GaN2Y [P-4m2, #115]
functional: PBEsol
Debye temperature (elastic): 341.7 K

D022 Al3Ti [I4/mmm, #139]
functional: r²SCAN
Debye temperature (elastic): 697.6 K
experiment: Debye temperature = 681 K (single crystal, 295 K, from elastic constants, ultrasonic velocities)

AgCuAl [F-43m]
functional: r²SCAN
Debye temperature (elastic): 155.9 K

BeMgZnTe3 [P3m1]
functional: PBE
Debye temperature (elastic): 226.3 K

BeHf [Cmmm, #65]
functional: PET-OMAD-S (machine-learned potential)
Debye temperature (elastic): 362.9 K

C2TaV [P-3m1, #164]
functional: r²SCAN
Debye temperature (elastic): 646.0 K

ordered Sn0.5Si0.5O2 [I41md, #109]
functional: PET-OMAD-S (machine-learned potential)
Debye temperature (elastic): 632.2 K

beta-HGaO2 [Pmn21]
functional: PBEsol
Debye temperature (elastic): 724.8 K